DFT results

Compound	Symmetry	Case	Method	Remark	Top optical phonon [cm-1]	measured
NaCl-type InTe	-	uniaxial [001] strain of -3%	DFT (r2SCAN)	without LO-TO splitting	118	-
orthorhombic Ni2CuIn	Amm2	-	PET-OMat-S (machine-learned potential)	without LO-TO splitting	245	-
BaSrZr2O6	Pmm2	-	SevenNet-0 (machine-learned potential)	without LO-TO splitting	734	-
wurtzite InAs	-	-	GFN1-xTB (tight binding)	without LO-TO splitting	232	InAs (P63mc): highest zone-centre phonon 217.2 cm⁻¹ (nanostructure, 78 K, Raman scattering)